[r2SCAN meta-GGA] CsSe3 [P-1]: volume = 36.5 Å3/atom
[SevenNet-0 (machine-learned potential)] β1-Cu3Al: volume = 12.4 Å3/atom
[DFT (PBEsol)] AgYPo2 [P4/mmm]: volume = 29.6 Å3/atom
[r2SCAN meta-GGA] wurtzstannite Cu2CdGeS4, under biaxial strain of +1% in the (010) plane: volume = 20.0 Å3/atom [lab value: unstrained Cu2CdGeS4 (Pmn21): volume = 19.85 Å³/atom (diffraction)]
[PET-OMat-S (machine-learned potential)] Lu6ZnAl5 [Cmmm]: volume = 21.7 Å3/atom
[PET-OMAD-S (machine-learned potential)] Sc2RuAu [Pm-3m]: volume = 17.2 Å3/atom
[r2SCAN meta-GGA] Sc2GeO4 [Fd-3m], at 16 GPa: volume = 12.0 Å3/atom
[HSE06 hybrid DFT] Cs2NaNF6 [Fm-3m], under 3 GPa pressure: volume = 15.0 Å3/atom